{"compound": "InLiO", "space_group": "P4/mmm", "system": "(001) in-plane biaxial strain of +1.5%", "method": "DFT-r2SCAN", "lowest optical phonon at the zone centre (negative if imaginary) [cm⁻¹]": 76.15}
{"compound": "InGaS2", "space_group": "P-6m2", "method": "PBE+D3(BJ)", "bulk modulus [GPa]": 32}
{"compound": "CuCo2Ge2", "space_group": "Pmma", "method": "r2SCAN+rVV10", "density of states within about 0.2 eV of the Fermi level [states/eV per atom]": 0.414, "spin polarisation near the Fermi level [%]": -0.61, "largest spin moment on one atom [μB]": 0.833}
{"compound": "MgCd4O5", "space_group": "I-4", "method": "MACE-MPA-0 (machine-learned potential)", "shear modulus (Hill average) [GPa]": 22.89, "Young's modulus (Hill average) [GPa]": 63.63, "elastic constant C11 [GPa]": 119.6, "elastic constant C12 [GPa]": 79.38, "elastic constant C13 [GPa]": 89.29, "elastic constant C33 [GPa]": 112.4}
{"compound": "L12 Ni3Mn", "space_group": "Pm-3m", "system": "(111) in-plane biaxial strain of +0.5%", "method": "DFT-PBE", "magnetic moment [μB/atom]": 1.15, "measured": "unstrained Ni0.75Mn0.25 (Pm-3m): saturation moment per atom 1.02 μB (atomically ordered)"}
{"compound": "monoclinic ZrO2", "space_group": "P21/c", "method": "DFT-PBE", "theoretical band gap [eV]": 3.67, "measured": "band gap 5.5 eV"}
{"compound": "In2ScAlN4", "space_group": "Cm", "method": "RPBE", "remark": "doubtful", "hole mass (harmonic mean over directions) [m_e]": 0.495}
{"compound": "WSe3 (tungsten triselenide)", "space_group": "Pm-3m", "method": "PBE+D3(BJ)", "density of states within about 0.2 eV of the Fermi level [states/eV per atom]": 0.695, "mean Fermi velocity [10⁵ m/s]": 5.819, "energy relative to the P4/ncc structure [meV/atom]": 323.1}
{"compound": "MnTi2SnO6", "space_group": "R3", "system": "(0001) in-plane biaxial strain of +1%", "method": "SevenNet-0 (machine-learned potential)", "volume [Å³/atom]": 12.3}
{"compound": "K2Au2I3Br3", "space_group": "Fmm2", "method": "DFT-HSE06", "theoretical band gap [eV]": 0.91}
{"compound": "Hg5Se4Te", "space_group": "Imm2", "method": "PET-OMAD-S (machine-learned potential)", "bulk modulus [GPa]": 46}
{"compound": "HfV2TiSi8", "space_group": "Cm", "method": "DFT-PBEsol", "density of states within about 0.4 eV of the Fermi level [states/eV per atom]": 0.464}
{"compound": "Sr2CuWO6 (strontium copper tungstate)", "space_group": "Fm-3m", "system": "under an applied pressure of 2 GPa", "method": "DFT-PBE", "lattice constant a [Å]": 7.966, "density [g/cm³]": 6.814, "mean distance to the nearest neighbour [Å]": 2.118, "mean distance from the Cu site to its 6 nearest neighbours [Å]": 2.056}
{"compound": "Cu", "space_group": "Fm-3m", "method": "DFT-r2SCAN", "bulk modulus [GPa]": 161, "measured": "bulk modulus 140 GPa (cold-drawn)"}
{"compound": "PtNiCo2", "space_group": "C2/m", "method": "EAM (force field)", "remark": "without LO-TO splitting", "highest zone-center phonon [cm-1]": 289}
{"compound": "Sc3AlO6", "space_group": "Cm", "system": "-1.6% uniaxial deformation along [010]", "method": "DFT-PBE", "longest distance from O to its first shell of neighbours [Å]": 2.391, "mean transverse strain [%]": 0.338}
{"compound": "TiV2NbO8", "space_group": "Pmmm", "system": "-0.8% uniaxial strain along [100]", "method": "DFT (LDA)", "magnetic moment [μB/atom]": 0.22}
{"compound": "B2NP", "space_group": "P-6m2", "system": "under an applied pressure of 1 GPa", "method": "HSE06@PBE", "theoretical smallest direct gap [eV]": 0.747}
{"compound": "ε-FeSi", "space_group": "P213", "method": "GW (G0W0 from PBEsol)", "remark": "doubtful: the gap is so narrow that the bands may be crossed or inverted", "theoretical band gap [eV]": 0.13, "measured": "band gap 0.05 eV (B20, at low temperature, approximate)"}
{"compound": "CoCdSb2S2", "space_group": "Pm", "method": "DFT-PBEsol", "formation energy [eV/atom]": -0.24}
{"compound": "Pt4GeSi3", "space_group": "R3m", "method": "MACE-MPA-0 (machine-learned potential)", "remark": "without LO-TO splitting", "highest zone-center phonon [cm-1]": 303}
{"compound": "CdZnTe2", "space_group": "P-4m2", "method": "GW (G0W0 from PBE)", "theoretical smallest direct gap [eV]": 1.397}
{"compound": "SiWO4", "space_group": "Cmmm", "method": "r2SCAN+D3(BJ)", "formation energy [eV/atom]": -2.42}
{"compound": "InGaSSe", "space_group": "P-3m1", "system": "(0001) in-plane biaxial strain of +1.2%", "method": "HSE06@PBE", "theoretical band gap [eV]": 1.11}